Simulation summary

GeSiW (I4mm) by PET-OMAD-S (machine-learned potential) => arithmetic mean of the Voigt and Reuss shear moduli 153.0 GPa, E$_{VRH}$ 365.6 GPa, elastic stiffness c11 363.6 GPa, elastic stiffness c12 118.8 GPa, elastic stiffness c13 96.57 GPa, elastic stiffness c33 451.6 GPa
K3Sb (P63/mmc) by PET-OMAD-S (machine-learned potential) => arithmetic mean of the Voigt and Reuss shear moduli 6.46 GPa, E$_{VRH}$ 16.50 GPa, elastic stiffness c11 23.85 GPa, elastic stiffness c12 10.70 GPa, elastic stiffness c13 3.74 GPa, elastic stiffness c33 27.23 GPa
half-Heusler PtSbSc (F$\bar{4}$3m) by PET-OMAD-S (machine-learned potential) => arithmetic mean of the Voigt and Reuss shear moduli 53.20 GPa, E$_{VRH}$ 137.5 GPa, elastic stiffness c11 166.3 GPa, elastic stiffness c12 82.16 GPa, elastic stiffness c44 62.27 GPa, Poisson's ratio ν$_{H}$ in the Hill approximation 0.292
Ca$_{2}$Ge (Fm$\bar{3}$m) by DFT (PBE) => arithmetic mean of the Voigt and Reuss shear moduli 23.68 GPa, E$_{VRH}$ 57.93 GPa, elastic stiffness c11 79.22 GPa, elastic stiffness c12 12.73 GPa, elastic stiffness c44 18.81 GPa
B$_{2}$PSb (R3m), +3% uniaxial strain along [0001] by DFT (PBEsol) => arithmetic mean of the Voigt and Reuss shear moduli 105.7 GPa, E$_{VRH}$ 243.3 GPa, elastic stiffness c11 275.6 GPa, elastic stiffness c12 50.49 GPa, elastic stiffness c13 28.46 GPa, elastic stiffness c33 280.2 GPa
C$_{2}$TaZr (P4/mmm) by DFT (PBEsol) => arithmetic mean of the Voigt and Reuss shear moduli 207.9 GPa, E$_{VRH}$ 503.1 GPa, ω$_{max}$(Γ) of the simulation cell 643.2 cm^-1, Poisson's ratio ν$_{H}$ in the Hill approximation 0.209, longitudinal wave speed c$_{L}$ in a polycrystal 7.353 km/s, v$_{t}$ (polycrystal) 4.457 km/s
rock-salt CaSe (Fm$\bar{3}$m) by DFT-LDA => arithmetic mean of the Voigt and Reuss shear moduli 37.59 GPa, E$_{VRH}$ 92.53 GPa, elastic stiffness c11 132.8 GPa, elastic stiffness c12 19.51 GPa, elastic stiffness c44 28.41 GPa, Poisson's ratio ν$_{H}$ in the Hill approximation 0.231
AlIn$_{2}$P$_{3}$ (I$\bar{4}$m2) by PET-OMAD-S (machine-learned potential) => arithmetic mean of the Voigt and Reuss shear moduli 33.73 GPa, E$_{VRH}$ 87.36 GPa, elastic stiffness c11 124.3 GPa, elastic stiffness c12 33.35 GPa, elastic stiffness c13 55.86 GPa, elastic stiffness c33 99.84 GPa
cubic antiperovskite AuORb$_{3}$ by DFT (PBEsol) => arithmetic mean of the Voigt and Reuss shear moduli 9.87 GPa, E$_{VRH}$ 24.98 GPa, elastic stiffness c11 37.67 GPa, elastic stiffness c12 7.81 GPa, elastic stiffness c44 7.44 GPa, Poisson's ratio ν$_{H}$ in the Hill approximation 0.266
TiSiSe (P4/nmm) by DFT-LDA => arithmetic mean of the Voigt and Reuss shear moduli 98.23 GPa, E$_{VRH}$ 237.1 GPa, elastic stiffness c11 264.1 GPa, elastic stiffness c12 90.75 GPa, elastic stiffness c13 77.63 GPa, elastic stiffness c33 203.9 GPa
zinc-blende GaP (F$\bar{4}$3m), -1% biaxial strain in the (111) plane by DFT (PBEsol) => arithmetic mean of the Voigt and Reuss shear moduli 53.62 GPa, E$_{VRH}$ 134.5 GPa, energy relative to the unstrained structure 2.560 meV/atom, Poisson's ratio ν$_{H}$ in the Hill approximation 0.254, longitudinal wave speed c$_{L}$ in a polycrystal 6.203 km/s [measured: unstrained GaP (F-43m): Young's modulus 140 GPa, Poisson's ratio 0.31 (single crystal), longitudinal speed of sound 6.32 km/s (298 K); unstrained GaP (zincblende, F-43m): shear modulus 58 GPa (isotropic polycrystal average)]
Rb$_{3}$W (Fm$\bar{3}$m) by DFT (PBEsol) => arithmetic mean of the Voigt and Reuss shear moduli 3.69 GPa, E$_{VRH}$ 9.80 GPa, ω$_{max}$(Γ) of the simulation cell 75.99 cm^-1, Poisson's ratio ν$_{H}$ in the Hill approximation 0.327
AlGa$_{2}$N$_{4}$Sc (Cmmm) by DFT (PBEsol) => arithmetic mean of the Voigt and Reuss shear moduli 150.2 GPa, E$_{VRH}$ 369.8 GPa, Poisson's ratio ν$_{H}$ in the Hill approximation 0.231, longitudinal wave speed c$_{L}$ in a polycrystal 8.620 km/s, v$_{t}$ (polycrystal) 5.097 km/s
ordered Sc$_{0.5}$Ga$_{0.5}$N (R3m) by DFT (PBEsol) => arithmetic mean of the Voigt and Reuss shear moduli 53.40 GPa, E$_{VRH}$ 144.1 GPa, elastic stiffness c11 264.4 GPa, elastic stiffness c12 110.6 GPa, elastic stiffness c13 97.48 GPa
B$_{2}$InP$_{3}$ (I$\bar{4}$m2) by DFT (PBEsol) => arithmetic mean of the Voigt and Reuss shear moduli 71.90 GPa, E$_{VRH}$ 179.7 GPa, elastic stiffness c11 216.0 GPa, elastic stiffness c12 55.87 GPa, elastic stiffness c13 74.65 GPa, elastic stiffness c33 239.5 GPa
GeInTi$_{2}$ (P6$_{3}$/mmc) by MACE-MPA-0 (machine-learned potential) => arithmetic mean of the Voigt and Reuss shear moduli 28.34 GPa, E$_{VRH}$ 77.45 GPa, elastic stiffness c11 105.1 GPa, elastic stiffness c12 81.70 GPa, elastic stiffness c13 93.94 GPa, elastic stiffness c33 148.4 GPa
BrF$_{3}$K$_{4}$ (Pm$\bar{3}$m) by PET-OMAD-S (machine-learned potential) => arithmetic mean of the Voigt and Reuss shear moduli 12.86 GPa, E$_{VRH}$ 32.16 GPa, ω$_{max}$(Γ) of the simulation cell 252.8 cm^-1, Poisson's ratio ν$_{H}$ in the Hill approximation 0.251, longitudinal wave speed c$_{L}$ in a polycrystal 3.944 km/s, v$_{t}$ (polycrystal) 2.274 km/s
monoclinic Ga$_{2}$S$_{3}$ (Cc) by PET-OMAD-S (machine-learned potential) => arithmetic mean of the Voigt and Reuss shear moduli 25.32 GPa, E$_{VRH}$ 60.30 GPa, Poisson's ratio ν$_{H}$ in the Hill approximation 0.191, longitudinal wave speed c$_{L}$ in a polycrystal 4.250 km/s, v$_{t}$ (polycrystal) 2.627 km/s, Debye temperature from elastic constants 311.0 K
B2 ScAg (Pm-3m) by PET-MAD-S 1.6 (machine-learned potential) => arithmetic mean of the Voigt and Reuss shear moduli 35.87 GPa, E$_{VRH}$ 93.26 GPa, elastic stiffness c11 107.8 GPa, elastic stiffness c12 62.75 GPa, elastic stiffness c44 49.00 GPa, Poisson's ratio ν$_{H}$ in the Hill approximation 0.300
2H-AlN, at 5 GPa by PET-OMAD-S (machine-learned potential) => arithmetic mean of the Voigt and Reuss shear moduli 119.4 GPa, E$_{VRH}$ 302.6 GPa, elastic stiffness c11 399.2 GPa, elastic stiffness c12 153.7 GPa, elastic stiffness c13 115.8 GPa, elastic stiffness c33 383.4 GPa [measured: AlN (P63mc) at ambient pressure: shear modulus 130 GPa (polycrystal, ultrasonic), C12 140 GPa, C13 99 GPa, C33 388.5 GPa (single crystal, 300 K); AlN (hexagonal, P63mc) at ambient pressure: Young's modulus 310 GPa; AlN (wurtzite, P63mc) at ambient pressure: C11 410 GPa (300 K)]
B$_{2}$NP (P3m1) by DFT (PBEsol) => arithmetic mean of the Voigt and Reuss shear moduli 191.3 GPa, E$_{VRH}$ 446.0 GPa, elastic stiffness c11 461.8 GPa, elastic stiffness c12 91.23 GPa, elastic stiffness c13 62.37 GPa, elastic stiffness c33 664.9 GPa
zinc-blende GaAs (F-43m) by DFT (PBEsol) => arithmetic mean of the Voigt and Reuss shear moduli 43.07 GPa, E$_{VRH}$ 107.0 GPa, elastic stiffness c11 109.4 GPa, elastic stiffness c12 49.26 GPa, elastic stiffness c44 54.82 GPa [measured: shear modulus 46.6 GPa, Young's modulus 116 GPa, C11 118.8 GPa (single crystal, 293 K, ultrasonic), C12 53.8 GPa (cubic, single crystal), C44 59.6 GPa (cubic, 298 K)]
rock-salt PbSe (Fm-3m) by DFT (PBEsol) => arithmetic mean of the Voigt and Reuss shear moduli 30.47 GPa, E$_{VRH}$ 76.95 GPa, elastic stiffness c11 139.1 GPa, elastic stiffness c12 11.55 GPa, elastic stiffness c44 17.65 GPa [measured: shear modulus 25.3 GPa (rock salt, ultrasonic sound velocity), Young's modulus 66.9 GPa (clausthalite), C11 124 GPa (cubic), C12 19.7 GPa (rock salt, 77.4 K), C44 15.91 GPa (298 K)]
BN (P$\bar{6}$m2) by rev-vdW-DF2 => arithmetic mean of the Voigt and Reuss shear moduli 95.07 GPa, E$_{VRH}$ 232.0 GPa, elastic stiffness c11 881.7 GPa, elastic stiffness c12 199.5 GPa, elastic stiffness c13 -0.47 GPa [measured: BN (cubic, F-43m): shear modulus 409 GPa (isotropic average); BN (phase not stated): Young's modulus 33.9 GPa (ceramic, 296 K, hot-pressed, perpendicular orientation)]
AlInSb2 (P-4m2) by DFT (PBEsol) => arithmetic mean of the Voigt and Reuss shear moduli 24.64 GPa, E$_{VRH}$ 63.20 GPa, ω$_{max}$(Γ) of the simulation cell 308.5 cm^-1, mixing enthalpy with respect to F$\bar{4}$3m AlSb and F$\bar{4}$3m InSb 7.220 meV/atom, Poisson's ratio ν$_{H}$ in the Hill approximation 0.283, longitudinal wave speed c$_{L}$ in a polycrystal 4.022 km/s
ScInN2 (P4/nmm) by MACE-MPA-0 (machine-learned potential) => arithmetic mean of the Voigt and Reuss shear moduli 102.3 GPa, E$_{VRH}$ 254.4 GPa, elastic stiffness c11 325.5 GPa, elastic stiffness c12 65.18 GPa, elastic stiffness c13 112.1 GPa, elastic stiffness c33 256.9 GPa
AlN$_{3}$Sc$_{2}$ (I4/mmm), +3% uniaxial strain along [001] by DFT (PBEsol) => arithmetic mean of the Voigt and Reuss shear moduli 159.9 GPa, E$_{VRH}$ 378.9 GPa, elastic stiffness c11 468.4 GPa, elastic stiffness c12 72.08 GPa, elastic stiffness c13 113.5 GPa
GaIn$_{2}$N$_{3}$ (I$\bar{4}$m2) by DFT (PBEsol) => arithmetic mean of the Voigt and Reuss shear moduli 64.90 GPa, E$_{VRH}$ 170.0 GPa, elastic stiffness c11 256.9 GPa, elastic stiffness c12 62.85 GPa, elastic stiffness c13 124.9 GPa, elastic stiffness c33 202.8 GPa
CoAsS (P213) by PET-OMAD-S (machine-learned potential) => arithmetic mean of the Voigt and Reuss shear moduli 103.6 GPa, E$_{VRH}$ 251.4 GPa, elastic stiffness c11 324.2 GPa, elastic stiffness c12 57.33 GPa, elastic stiffness c44 87.34 GPa, Poisson's ratio ν$_{H}$ in the Hill approximation 0.214
As$_{2}$BaPb$_{2}$ (P$\bar{3}$m1) by DFT (PBEsol) => arithmetic mean of the Voigt and Reuss shear moduli 7.35 GPa, E$_{VRH}$ 20.68 GPa, elastic stiffness c11 56.37 GPa, elastic stiffness c12 51.72 GPa, elastic stiffness c13 25.75 GPa, elastic stiffness c33 37.54 GPa
C$_{2}$HfSi (P3m1) by SevenNet-0 (machine-learned potential) => arithmetic mean of the Voigt and Reuss shear moduli 69.45 GPa, E$_{VRH}$ 186.3 GPa, elastic stiffness c11 315.7 GPa, elastic stiffness c12 145.9 GPa, elastic stiffness c13 141.9 GPa, elastic stiffness c33 277.4 GPa
cubic TeZn by DFT (PBE) => arithmetic mean of the Voigt and Reuss shear moduli 22.45 GPa, E$_{VRH}$ 57.43 GPa, elastic stiffness c11 63.14 GPa, elastic stiffness c12 33.40 GPa, elastic stiffness c44 29.59 GPa, Poisson's ratio ν$_{H}$ in the Hill approximation 0.279 [measured: shear modulus 23 GPa (polycrystal, 298 K), Young's modulus 60 GPa (polycrystal, 298 K), C11 71.3 GPa (300 K), C12 40.9 GPa (cubic), C44 30.8 GPa (cubic), Poisson's ratio 0.31]